KPt2 in Fd-3m | DFT (r2SCAN) | formation energy from the elements -0.28 eV per atom
BeZrF6 in Pnma | DFT (PBEsol) | formation energy from the elements -3.56 eV per atom
Fe3Al2Si4 in Cmcm | DFT (r2SCAN) | formation energy from the elements -0.25 eV per atom
insizwaite (PtBi2) | DFT (r2SCAN) | formation energy from the elements -0.27 eV per atom
Ba5Sr2O5(O2)2 in I4/mmm | DFT (r2SCAN) | formation energy from the elements -2.53 eV per atom
RbSb in P2_1/c | r2SCAN+rVV10 | formation energy from the elements -0.57 eV per atom [experiment: RbSb (P212121): formation enthalpy -100 kJ/mol (298.15 K, National Bureau of Standards selected value)]
PbGaF7 in C2/m | r2SCAN+rVV10 | formation energy from the elements -2.46 eV per atom
Na2Zn2Al7P9 in Imm2 | r2SCAN+rVV10 | formation energy from the elements -0.64 eV per atom